Calculated properties

We ran DFT-r2SCAN on Fe$_2$AlB$_2$ [P4/mbm, no. 127] and found that its density is 6.01 g/cm³, its decomposition energy (negative if stable) is 5 meV atom⁻¹, its E$_{coh}$ is 5.37 eV atom⁻¹ and its DOS at E$_F$ is 0.11 per eV per atom. We ran r²SCAN+rVV10 on Eu$_3$IrC$_4$ [C2/m, no. 12] and found that its modulus of rigidity is 29 GPa and its tensile modulus is 77 GPa. When LuY$_4$Co$_4$Al$_3$ [Pmc2$_1$, no. 26] is calculated with DFT-r2SCAN, the magnetic moment is 0.00 μB/atom. We ran DFT-r2SCAN on Tm$_2$Ge$_2$O$_7$ [P4$_1$2$_1$2, no. 92] and found that its V/N is 12.6 Å³/atom. As measured, it has a volume of 12.78 Å³/atom (diffraction). We ran DFT-r2SCAN on HfPt [P6$_3$/mmc, no. 194] and found that its modulus of rigidity is 37 GPa and its tensile modulus is 105 GPa. We ran DFT-r2SCAN on CsHg (1 0 0) [P$\bar{1}$, no. 2] and found that its r2SCAN E$_{ads}$(H$_2$O, molecular) is -0.57 eV. We ran r²SCAN+rVV10 on CsTi3SnBi3 [R-3m] and found that its V/N is 27.9 Å³/atom. When T2-MgAl$_2$C$_2$ [P$\bar{3}$m1, no. 164] is calculated with G0W0 with the Wannier-Mott model (from r²SCAN) (remark: with the binding by the Wannier-Mott model), the lowest direct exciton energy (G0W0+BSE) is 4.02 eV. We ran the study of doping limits (r²SCAN+rVV10, against HSE06's band edges) on La$_6$PtBr$_{10}$ [P$\bar{1}$, no. 2] and found that its p-type doping limit above the VBM is -0.36 eV. We ran DFT-r2SCAN on Hf$_3$Nb$_4$N$_8$ [P6$_3$/mmc, no. 194] and found that its B$_0$ is 277 GPa. We ran r²SCAN+U+rVV10 on CuCrO$_4$ [Pnma, no. 62] and found that its density is 4.18 g/cm³ and its decomposition energy (negative if stable) is -26 meV atom⁻¹. We ran DFT-HSE06 on Eu$_2$Pa$_2$O$_7$ [Fd$\bar{3}$m, no. 227] and found that its theoretical E$_{gap}$ is 0.00 eV.